First-principles data

| Compound | Symmetry | System | Functional | Remark | Result | lab value |
|---|---|---|---|---|---|---|
| ordered InAs0.2Sb0.8 | Cm, no. 8 | - | PBEsol+D3(BJ) | doubtful: it includes the strain energy of another functional's geometry | ΔE_f 0.0 eV per atom | - |
| intermetallic Ta4Nb7Mo | I4/mmm, no. 139 | - | DFT (PBEsol) | - | unit cell dimension a 4.605 Å; lattice parameter c 19.61 Å; volumetric mass density 11.74 g/cm3; average nearest-neighbor distance ⟨d_NN⟩ 2.808 Å | - |
| barium zirconium oxide (BaZrO3) | I4/mcm, no. 140 | - | HSE06 hybrid DFT | - | unit cell dimension a 5.927 Å; lattice parameter c 8.386 Å; volumetric mass density 6.235 g/cm3; average nearest-neighbor distance ⟨d_NN⟩ 2.261 Å; average distance from Zr to its 6 nearest neighbors 2.097 Å | BaZrO3 (cubic, Pm-3m): density = 6.26 g/cm³ (theoretical (X-ray) density) |
| SrO | P63/mmc | started as wurtzite | GW (G0W0@r²SCAN) | - | calculated E_gap 4.2 eV | SrO (Fm-3m): band gap = 6.0 eV |
| intermetallic RuPt2Ag | P4/mmm, no. 123 | - | DFT (PBEsol) | - | average volume per atom 15 A^3/atom | - |
| Cd2Mg4S5Se | R3m | - | PET-OMAD-S (machine-learned potential) | - | C44 14.00 GPa; polycrystalline Poisson's ratio ν (Hill average) 0.369; polycrystalline longitudinal elastic wave velocity v_l 4.833 km/s; polycrystalline transverse sound velocity 2.201 km/s; Debye characteristic temperature from elastic data 256.7 K | - |
| intermetallic NiAgCu2 | I-4m2, no. 119 | - | r²SCAN+rVV10 | - | resistivity–mean free path product in the basal plane 8.928 10⁻¹⁶ Ω m²; c-axis resistivity–mean free path product 7.925 10⁻¹⁶ Ω m² | - |
| ordered MoSSe0.5Te0.5 | Cm, no. 8 | (100) biaxial strain, ε = -2% | HSEsol | - | calculated E_gap 1.2 eV | - |
| ordered SrMgPtSi1.5Ge0.5 | C2, no. 5 | - | OFR2 | - | calculated E_gap 0.0 eV | - |
| NbTi4Mo | P3m1 | - | LDA+SOC | - | calculated E_gap 0.0 eV | - |
| intermetallic RhCo2Al4 | R-3m, no. 166 | - | SevenNet-l3i5 (machine-learned potential) | - | C44 59.56 GPa; polycrystalline Poisson's ratio ν (Hill average) 0.304; polycrystalline longitudinal elastic wave velocity v_l 6.467 km/s; polycrystalline transverse sound velocity 3.434 km/s; Debye characteristic temperature from elastic data 476.4 K | - |
| BaCl3S3Sr2Tl3 | Cm, no. 8 | - | DFT-LDA | doubtful: it includes the strain energy of another functional's geometry | ΔE_f -1.7 eV per atom | - |
| CdMgSTe | Pmm2 | -1.5% biaxial strain in the (100) plane | DFT (PBEsol) | doubtful | average high-frequency dielectric constant 6.268; directionally averaged long-wavelength refractive index 2.503 | - |
| InB4N4P | R3m | - | BEEF-vdW | - | density of electronic states g(E) within roughly 0.2 eV on either side of the Fermi level 0.122 states/eV per atom | - |
| intermetallic AlZr2Au3 | P4/mmm, no. 123 | - | r2SCAN meta-GGA | - | orientationally averaged unscreened plasma frequency 6.183 eV; in-plane Drude plasma frequency 6.825 eV; (ρλ)_avg over directions 8.607 10⁻¹⁶ Ω m²; resistivity–mean free path product in the basal plane 6.908 10⁻¹⁶ Ω m² | - |
| intermetallic MoNi3 | I4/mmm, no. 139 | in the unit cell of MoPt3 | PBEsol+SOC | - | magnetization M 0.0 Bohr magnetons per atom | - |
| ordered Mg0.5Cd0.5O | R-3m, no. 166 | - | HSEsol | - | calculated E_gap 2.8 eV | - |
| Mo2Rh | I4/mmm | - | DFT (PBEsol) | - | resistivity–mean free path product in the basal plane 8.360 10⁻¹⁶ Ω m²; c-axis resistivity–mean free path product 11.85 10⁻¹⁶ Ω m² | - |
| lithium gold telluride (LiAuTe) | F-43m, no. 216 | - | DFT (PBEsol) | - | lowest ω_opt(Γ) (< 0 if imaginary) 101.7 cm^-1 | - |
| intermetallic Fe2Pd3Cu | P4/mmm, no. 123 | - | DFT (PBEsol) | - | density of electronic states g(E) within roughly 0.2 eV on either side of the Fermi level 0.660 states/eV per atom; spin polarization near the Fermi level -51.14 %; polycrystalline shear modulus in the Voigt-Reuss-Hill approximation 74.80 GPa; Young's modulus (Voigt–Reuss–Hill average) 198.3 GPa; C11 303.6 GPa; C12 95.61 GPa | - |
| intermetallic Rh3Ag | Cmmm, no. 65 | - | r²SCAN+D3(BJ) | - | average volume per atom 14 A^3/atom | - |
| CGeTi2 | R3m, no. 160 | - | DFT (PBEsol) | - | calculated E_gap 0.0 eV | CGeTi2 (P63/mmc): band gap = 0 eV (a metal, no gap) |
| Cd2PtAg | P4/mmm | - | DFT (PBEsol) | - | average volume per atom 17 A^3/atom | - |
| Ba2BeN2 | I4/mmm | +1.5% uniaxial strain along [100], other dimensions held | GW (G0W0@PBE) | - | calculated minimum vertical band gap 1.696 eV | - |